Simulation summary

CoGaB (Pmma) by DFT (r2SCAN) → ρ_calc 6.90 g/cm^3, energy relative to competing phases 73 meV/atom, E_coh per atom 4.72 eV per atom, DOS at the Fermi level 0.32 per eV per atom
V4SiAs4 (Pmmn) by r2SCAN+rVV10 → net spin moment 0.0 μB/atom
InVO3 (Pm-3m), double counting: following, bands: pbesol, kelvin: 600 by PBEsol+DMFT at 600 K, paramagnetic → charge gap of the paramagnetic DMFT solution 0.0 eV, DMFT mass enhancement 1/Z 1.52, Sommerfeld constant per formula unit calculated within DMFT 11.5 mJ/(mol K²), largest long-lived local moment along one axis in paramagnetic DMFT 0.51 μ_B, largest equal-time local moment along one axis in DMFT 1.62 μ_B
Zr3RuB4 (Pmmm) by DFT (r2SCAN) → B0 224 GPa
Ti7Mn8Sn5(130) slab (I4/m) by DFT (r2SCAN) → WF 3.9 eV
Ru2FeSn (Fm-3m) by DFT (r2SCAN) → average volume per atom 15 Å³ per atom [experimental value: volume 14.91 Å³/atom (diffraction)]
BaLaTc2O5N (P4/mmm) by hybrid DFT (HSE06) → average volume per atom 13 Å³ per atom
Fe3CoAl4 (P1) by DFT (r2SCAN) → ρ_calc 5.52 g/cm^3, energy relative to competing phases 92 meV/atom, E_coh per atom 4.36 eV per atom, DOS at the Fermi level 0.52 per eV per atom
Ba6Ni3O10 (Immm) by DFT (r2SCAN) → B0 93 GPa
MoF4 (I4/mmm) by r2SCAN+U+rVV10 → maximum local magnetic moment 1.03 μ_B, volume magnetization μ0M 0.00 T, FM stabilisation energy against the most favourable competing order -34.9 meV per magnetic atom
K3SrF5 (P2_1/m) by DFT (r2SCAN) → ρ_calc 3.00 g/cm^3, energy relative to competing phases 27 meV/atom, E_coh per atom 4.31 eV per atom
Cu4MgO3 (Pm) by DFT (r2SCAN) → maximum local magnetic moment 0.59 μ_B, volume magnetization μ0M 0.00 T, abs((N_↑ − N_↓)/(N_↑ + N_↓)) at EF 0.00 %, FM stabilisation energy against the most favourable competing order -37 meV per magnetic atom